Simulation summary

Q: What does hybrid DFT (HSE06) give for Te_W in rhombohedral Ba3W2O9 (R-3c) (1 of 4 replaced)?
A: The computed widest gap near the Fermi level is 5.141 eV and the computed gap between filled and empty levels is 5.141 eV.

Q: What does DFT (r2SCAN) give for As_Se (site 1 of 3) in hexagonal La3CuSnSe7 (P6_3) (1 of 14 replaced)?
A: The computed widest gap near the Fermi level is 1.539 eV and the computed gap between filled and empty levels is 0.000 eV.

Task: estimate the r²SCAN+rVV10 result for In_Ga (q = 0) (site 1 of 2) in monoclinic InGaAlSb3 (Pm) (cell size N_atoms = 48).
Answer: computed widest gap near the Fermi level 0.592 eV and computed gap between filled and empty levels 0.592 eV

Task: estimate the hybrid DFT (HSE06) result for a neutral Se-on-Te antisite (site 2 of 2) in Ge7S3Se2Te2 (Cm) (42-atom cell).
Answer: computed widest gap near the Fermi level 0.472 eV and computed gap between filled and empty levels 0.472 eV

Q: What does DFT (r2SCAN) give for Si_Ga (site 3 of 3) in monoclinic Ga3Al4N7 (Cm) (1 of 6 replaced)?
A: The computed widest gap near the Fermi level is 3.497 eV and the computed gap between filled and empty levels is 0.000 eV.

Q: What does DFT (LDA) give for BiNbO4 (P-1)?
A: The computed widest gap near the Fermi level is 2.691 eV and the computed gap between filled and empty levels is 2.691 eV.
Measurements on it find a band gap of 3.36 eV (powder, diffuse reflectance).

Task: estimate the DFT (r2SCAN) result for S_O (site 5 of 5) in orthorhombic silicon(IV) oxide (Cmc2_1) (3.12% S-doped) (remark: doubtful: the cell isn't fully relaxed).
Answer: computed widest gap near the Fermi level 5.282 eV and computed gap between filled and empty levels 5.282 eV
Measurements on undoped SiO2 (amorphous, fused silica) find a band gap of 9.0 eV (298 K).

Q: What does PBE0 give for monoclinic MgTiNb2O8 (C2)?
A: The computed widest gap near the Fermi level is 4.945 eV and the computed gap between filled and empty levels is 4.945 eV.

Q: What does HSE12s give for tetragonal MgHgSi2P4 (I-4)?
A: The computed widest gap near the Fermi level is 2.130 eV and the computed gap between filled and empty levels is 2.130 eV.

Task: estimate the r²SCAN+D3(BJ) result for Se_S (site 2 of 4) in wurtzite-kesterite Ag2ZnSiS4 (1 of 16 replaced).
Answer: computed widest gap near the Fermi level 2.230 eV and computed gap between filled and empty levels 2.230 eV
Experimentally, undoped Ag2ZnSiS4 (monoclinic, Pc) has a band gap of 3.28 eV (direct).

Q: What does hybrid DFT (HSE06) give for Sn_Al (site 3 of 4) in monoclinic Al4NP3 (Cm) (1 of 16 replaced)?
A: The computed widest gap near the Fermi level is 1.074 eV and the computed gap between filled and empty levels is 0.000 eV.

Task: estimate the N12-SX result for cubic NaCdAs (F-43m).
Answer: computed widest gap near the Fermi level 0.438 eV and computed gap between filled and empty levels 0.438 eV